Computed values

DFT-PBE run on cubic PtTiSi (F-43m) finished: calculated minimum vertical band gap = 1.738 eV
PBEsol0 run on Cu2WP2Cl2, neutral P vacancy in a sheet, 28-atom cell finished: calculated widest gap in the density of states around EF = 1.753 eV, calculated energy separation between the highest filled and lowest empty states = 1.753 eV, M_tot per cell = 1 Bohr magnetons, largest local magnetic moment (spin contribution) = 0.371 Bohr magnetons
DFT-PBE run on rhombohedral GaBiIn₂O₆ (R3) finished: cell volume per atom = 13.1 Å3/atom
DFT-PBEsol run on half-Heusler NiTiSi finished: E_form = -0.82 eV/atom
PBE+D3(BJ) run on tetragonal SnCuO₂ (P4mm) finished: a-axis length = 3.862 Å
PBEsol+D3 run on wurtzite HgTe (P63mc) finished: cell volume per atom = 33.9 Å3/atom [experiment: HgTe (F-43m): volume 33.70 Å³/atom (diffraction)]
DFT (LDA) run on CrAs (Pnma) finished: electronic DOS in a window of about ±0.2 eV centered on the Fermi energy = 1.038 states/eV per atom, degree of spin polarisation around EF = 18.83 %, largest local magnetic moment (spin contribution) = 1.887 Bohr magnetons [experiment: ordered moment 1.7 μB (orthorhombic MnP-type, powder, for Cr, neutron diffraction)]
HSE06@PBE run on magnesium metasilicate ilmenite, (0001) facet, thickness t = 4.6 Å finished: calculated energy band gap = 4.78 eV [experiment: bulk MgSiO3 (enstatite, Pbca): band gap 8.8 eV (300 K, normal-incidence specular reflectance)]
DFT-PBEsol run on orthorhombic Ni₂PtFe (Pmmm), (110) facet, thickness t = 6.3 Å finished: mean nearest-neighbour (NN) spacing = 2.489 Å, slab thickness between the outermost nuclei = 4.256 Å, shortest interatomic distance d_min = 2.455 Å
DFT-PBE run on L10 NiZn (P4/mmm) finished: electronic DOS in a window of about ±0.2 eV centered on the Fermi energy = 0.312 states/eV per atom
DFT (LDA) run on SnGe4STe4 (Cm) (remark: doubtful: it includes the strain energy of another functional's geometry) finished: E_form = -0.14 eV/atom
DFT-PBEsol run on monoclinic NbTaC (P2/m), substitutional O impurity at the C site (O_C) (next to 4 Nb and 2 Ta), 1 of 8 replaced finished: electronic DOS in a window of about ±0.4 eV centered on the Fermi energy = 0.377 states/eV per atom
DFT-r2SCAN run on rhombohedral TiSi₄C₅ (R3m), neutral vacancy on the C sublattice (V_C) (site 4 of 5), 40 atoms per supercell (remark: doubtful: the moment doesn't fit the electron count, so bands are partly filled on this k-mesh) finished: M_tot per cell = 1.128 Bohr magnetons, largest local magnetic moment (spin contribution) = 0.243 Bohr magnetons
DFT-PBEsol run on monoclinic Ni₂BaAs₂ (C2/m), (001) facet, thickness t = 7.8 Å finished: WF = 4.09 eV
DFT-PBE run on trigonal VNbTa₂N₄ (P3m1) (remark: doubtful: it includes the strain energy of another functional's geometry) finished: E_form = -1.01 eV/atom
DFT (LDA) run on hafnium ditelluride, isolated sheet finished: calculated energy separation between the highest filled and lowest empty states = 0.000 eV